Simulation summary

## Sn3SiGe5C9 (space group P31m), +1% biaxial strain in the (0001) plane
DFT (PBEsol) results
volume: 13 A^3/atom

## LiBSe2 (space group P3m1), -1.5% biaxial strain in the (0001) plane
DFT-LDA results
volume: 17 A^3/atom

## Ni3Cu5 (space group Cm), +2.25% biaxial strain in the (001) plane
DFT (PBEsol) results
volume: 11 A^3/atom

## SnZnSeTe (space group R3m)
DFT (PBEsol) results
volume: 24 A^3/atom

## beta-Si3N4 (space group P63/m), -3% uniaxial strain along [1-100]
PBEsol+D3(BJ) results
volume: 10 A^3/atom
expt.: unstrained Si3N4 (P63/m): volume = 10.42 Å³/atom (diffraction)

## TiSi2 (space group Immm)
DFT (PBE) results
volume: 14 A^3/atom
expt.: TiSi2 (Fddd): volume = 14.14 Å³/atom (diffraction)

## Ga2In2AsSb3 (space group Pm)
PET-OMat-S+D3(BJ) (machine-learned potential) results
volume: 30 A^3/atom

## NaCl-type NbC
DFT-LDA results
volume: 11 A^3/atom
expt.: volume = 11.16 Å³/atom (diffraction)

## Ga3SbN4 (space group Amm2)
GFN1-xTB (tight binding) results
remark: doubtful: it relaxed to a cell whose proportions differ from the given one's by over 8%
volume: 13 A^3/atom

## α-LiGaO2 (space group R-3m)
MACE-MPA-0 (machine-learned potential) results
volume: 9 A^3/atom
expt.: LiGaO2 (Pna21): volume = 10.75 Å³/atom (diffraction)

## Sn2Si6CGe7 (space group P3m1)
DFT (PBEsol) results
volume: 21 A^3/atom

## orthorhombic FeSe2
PET-OMat-S (machine-learned potential) results
volume: 17 A^3/atom
expt.: volume = 16.48 Å³/atom (50 K, diffraction)

## BaSnZr2O6 (space group Pmm2)
DFT (PBEsol) results
volume: 15 A^3/atom

## Ga3PAs2 (space group P3m1), -1.5% biaxial strain in the (0001) plane
DFT (PBE) results
volume: 22 A^3/atom

## monoclinic BaBiO3 (space group C2/m), +1.2% biaxial strain in the (010) plane
MACE-MPA-0 (machine-learned potential) results
volume: 17 A^3/atom
expt.: unstrained BaBiO3 (C2/m): volume = 16.35 Å³/atom (diffraction)

## Sr2TaSnO6 (space group P4/mmm)
optB88-vdW results
volume: 14 A^3/atom

## LuScGaAlO6 (space group Cm)
DFT (PBE) results
volume: 11 A^3/atom

## A15 Zr3Au (space group Pm-3n), +1% biaxial strain in the (110) plane
DFT (PBE) results
volume: 21 A^3/atom
expt.: unstrained Zr3Au (Pm-3n): volume = 20.64 Å³/atom (diffraction)

## Co3NiSi4 (space group R3)
GFN1-xTB (tight binding) results
volume: 12 A^3/atom

## Ti2O3 (space group R-3c)
DFT-LDA results
volume: 10 A^3/atom
expt.: volume = 10.44 Å³/atom (diffraction)

## Hf2ZrGeO8 (space group Cm)
DFT (PBE) results
volume: 11 A^3/atom

## Zr3HfO8 (space group R-3m)
revPBE results
volume: 11 A^3/atom

## NiCo2Al2 (space group P3m1)
DFT (PBE) results
remark: doubtful
volume: 13 A^3/atom

## Sb4SSeTe4 (space group C2/m), at 4 GPa
PET-OMAD-S+D3(BJ) (machine-learned potential) results
volume: 26 A^3/atom